First-principles data

At the DFT (r2SCAN) level, a neutral Al-on-Rh antisite in Ru3RhAl4 (Im-3m) (32-atom cell) shows a mean outward shift of the defect site's first shell of neighbours of 0.099 Å and a largest shift of a host atom of 0.099 Å.

According to vdW-DF-C09, a (11-20)-oriented surface of rhombohedral Li4AgCuSb2 (R3m) (4.6 Å film) has an ionization energy of 3.17 eV.

At the DFT-PBE level, a V(Rb)[0] center (10-fold site) in orthorhombic Rb2Bi3 (Fmmm) (30-atom cell) shows a mean outward shift of the defect site's first shell of neighbours of 0.038 Å and a largest shift of a host atom of 0.150 Å.

At the DFT-PBEsol level, a Ge(In) center (site 1 of 3) in rhombohedral ordered In1.5Al0.5O3 (R3) (1 in 12) shows a substitution energy of 1.22 eV.

At the DFT-PBEsol level, a (001) slab of titanium disilicide (about 9 Å thick) shows a density of states within about 0.2 eV of the Fermi level of 0.768 states/eV per atom.

At the PET-OMat-S (machine-learned potential) level, trigonal CV2 (P-3m1) shows a volume of 10.9 Å³ per atom. Experimentally, CV2 (Pbcn) has a volume of 10.99 Å³/atom (diffraction).

According to WC, rhombohedral TiNbH4 (R-3m) has a density of states within about 0.4 eV of the Fermi level of 0.387 states/eV per atom.

According to PBE+D3(BJ), a neutral S vacancy (site 2 of 3) in WMoS3Se (P3m1) (24-atom cell, from the pure elements) has a formation energy of 3.41 eV.